At the PBE level, YInGa4N6 [Cm] shows a volume of 13 Å³ per atom.
At the PBEsol+SOC level, B1 lead(II) selenide shows a volume of 28 Å³ per atom. Experimentally, it has a volume of 28.45 Å³/atom (120 K, diffraction).
According to PET-OMat-S (machine-learned potential), Fe3NiB2 [Fmm2] (+2% biaxial strain parallel to (001)) has a volume of 9 Å³ per atom.
At the PET-OMat-S (machine-learned potential) level, RuCo3NiSi10 [Cm] (-1% uniaxial strain along [010]) shows a volume of 13 Å³ per atom.
At the LAK level, YLuH6O6 [P-6] shows a volume of 9 Å³ per atom.
At the rev-vdW-DF2 level, HfOs [Pm-3m] (+2% biaxial strain in the (111) plane) shows a volume of 17 Å³ per atom. As measured, unstrained HfOs (Pm-3m) has a volume of 16.99 Å³/atom (diffraction).
At the PET-MAD-S 1.6 (machine-learned potential) level, ordered GaP0.6As0.4 [R3m] (-1.5% biaxial strain parallel to (0001)) shows a volume of 21 Å³ per atom.
According to MACE-MPA-0 (machine-learned potential), Nb3RuCN2 [I4mm] (at 6 GPa) has a volume of 12 Å³ per atom.
According to rev-vdW-DF2, ordered Ga0.5Al0.5P [P-4m2] (-1.5% [100] uniaxial strain) has a volume of 21 Å³ per atom.
At the r2SCAN level, LiMnF3 [R-3] shows a volume of 11 Å³ per atom.
At the LDA level, GaPO4 (gallium orthophosphate) [Pnma] shows a volume of 10 Å³ per atom. As measured, GaPO4 (P3121) has a volume of 12.74 Å³/atom (293 K, diffraction).
According to PBEsol, ordered In0.125Al0.875N [Cm] (-0.8% [100] uniaxial strain) has a volume of 11 Å³ per atom.